1. PbSn4SeTe4 in No. 107, biaxially strained by +3% in the (100) plane: DFT (r2SCAN) volume 33.7 Å³/atom
2. Ge2N2O in Cmc21, +2% uniaxial strain along [010]: BEEF-vdW energy relative to the unstrained cell 2.317 meV/atom, uniaxial stress, positive in tension 2.726 GPa
3. WRuIr2 intermetallic in No. 119, lattice fixed to that of WRuNi2: hybrid DFT (HSE06) theoretical band gap 0.00 eV
4. V3AgCu intermetallic in No. 107: DFT-PBEsol (remark: without LO-TO splitting) highest zone-center phonon 312 cm-1
5. KTlCu2Br3Cl in No. 1: DFT-PBEsol hole mass (harmonic mean over directions) 2.012 m_e, shear modulus (Hill average) 4.30 GPa, Young's modulus (Hill average) 11.48 GPa, highest zone-centre vibration of the computed cell 363.1 cm⁻¹, energy of mixing from KTlCu2Cl4 and KTlCu2Br4 in the I222 structure 1.436 meV/atom, Poisson's ratio (Hill average) 0.335
6. TaCu2 in I4/mmm: SevenNet-0 (machine-learned potential) (remark: doubtful: it relaxed to a cell whose proportions differ from the given one's by over 8%) elastic constant C44 81.58 GPa, Poisson's ratio (Hill average) 0.349, longitudinal speed of sound in a polycrystal 3.903 km/s, transverse speed of sound in a polycrystal 1.878 km/s, elastic Debye temperature 260.4 K
7. InTi2Mo in P4/mmm: DFT-PBEsol density of states within about 0.2 eV of the Fermi level 0.728 states/eV per atom, mean Fermi velocity 3.133 10⁵ m/s, shear modulus (Hill average) 59.34 GPa, Young's modulus (Hill average) 155.9 GPa, elastic constant C11 241.0 GPa, elastic constant C12 103.6 GPa
8. Ni2CuSn intermetallic in No. 139, biaxially strained by +2% in the (001) plane: SCAN+rVV10 volume 12.7 Å³/atom [expt.: unstrained Ni2CuSn (Fm-3m): volume 13.05 Å³/atom (diffraction)]